At the PW91 level, Al4P3As (Amm2) (-3.6% biaxial strain in the (001) plane) shows an atomic volume of 20.6 Å³/atom.
At the DFT (PBEsol) level, As6Ga8PSb (Pmm2) (-1% equibiaxial strain in (001)) shows a unit-cell parameter a of 7.977 Å, a b lattice parameter of 7.980 Å, a unit-cell parameter c of 5.721 Å, a ρ of 5.290 g/cc, a mean distance to the closest neighbouring atom of 2.428 Å and a shortest Ga nearest-neighbour distance of 2.365 Å.
At the revTPSS level, O6Pb2TiZr (P4/mmm) (remark: doubtful: it includes the strain energy of another functional's geometry) shows a formation energy from the elements of -2.39 eV/atom.
At the r²SCAN+D3(BJ) level, Mo2S8TaW (Imm2) (+1.2% equibiaxial strain in (010)) shows an atomic volume of 18.6 Å³/atom.
Measurements on OsSi (P213) find a volume of 13.22 Å³/atom (diffraction). According to PET-OMAD-S (machine-learned potential), OsSi (P6_3/mmc) (wurtzite input cell) has an atomic volume of 17.1 Å³/atom.
At the LAK level, AsB2N (P-3m1) shows a DOS within ~0.2 eV of EF of 0.225 states/eV per atom.
At the SCAN level, ordered Hf0.75Zr0.25O2 (Pmm2) shows a calculated smallest valence-to-conduction band gap at the same k-point of 4.990 eV.
At the PW91 level, Ga2O7PSc (Cm) shows an electron band mass of 0.47 m₀.
According to r2SCAN meta-GGA, ordered PbSi0.5Ge1.5 (P3m1) has a DOS within ~0.2 eV of EF of 0.122 states/eV per atom.
At the DFT (PBEsol) level, H8N4RbSc (P4/n) (remark: doubtful) shows a directionally averaged hole effective mass (harmonic mean) of 5.545 m₀.
At the PET-OMat-S (machine-learned potential) level, CdHgS4Zn2 (P-42m) shows an atomic volume of 23.2 Å³/atom.
At the GFN1-xTB (tight binding) level, CSi (P3m1) ((0001) in-plane biaxial strain of +1.5%, no out-of-plane cell relaxation) shows an E_strained − E_unstrained of 8.033 meV per atom and an average in-plane normal stress (+ tensile, − compressive) of 7.355 GPa.
According to DFT (PBEsol), InGa3As4 (Amm2) has a lowest ω_opt(Γ) (< 0 if imaginary) of 43.05 1/cm.
According to GFN1-xTB (tight binding), W7Mo (P-4m2) (+1.5% uniaxial strain along [110]) has an E_strained − E_unstrained of 1.771 meV per atom and a uniaxial tensile stress (negative in compression) of 2.001 GPa.
At the SevenNet-l3i5 (machine-learned potential) level, MgCu2 (Fd-3m) (at 5 GPa) shows a lowest ω_opt(Γ) (< 0 if imaginary) of 83.78 1/cm.
At the DFT (PBEsol) level, CuMn2SbSe4 (Cm) shows an atomic volume of 23.2 Å³/atom.
At the DFT (PBEsol) level, AsCuMn (Pmm2) (+1% equibiaxial strain in (001)) shows a longest As bond length in the first coordination shell of 2.646 Å and a relative change in the (001) interplanar spacing of -0.586 %.
In the lab, unstrained SbSn (Fm-3m) shows a volume of 28.79 Å³/atom (diffraction). According to r2SCAN meta-GGA, NaCl-type SbSn (uniaxially strained by -0.5% along [001]) has an atomic volume of 28.8 Å³/atom.
At the DFT-LDA level, Ti4TaNb2Al9 (Pmmm) shows a longest Ti bond length in the first coordination shell of 2.820 Å.
At the r2SCAN meta-GGA level, W2SSe3 (P3m1) shows a calculated E_gap of 1.01 eV.
According to PBE+D3(BJ), bcc Li (initial symmetry I-43d) (remark: doubtful: it includes the strain energy of another functional's geometry) has a total energy with respect to the face-centered cubic phase of 7.14 meV per atom.
At the DFT (PBE) level, CoNa2O4Sn (C2/m) (-1% equibiaxial strain in (001)) (remark: doubtful) shows an electron band mass of 2.14 m₀.
At the DFT-LDA level, HgPbS2 (P3m1) shows a formation energy from the elements of -0.27 eV/atom.
According to PET-MAD-S 1.6 (machine-learned potential), Ge3N8Si2Zr (C2) has a formation energy from the elements of -0.68 eV/atom.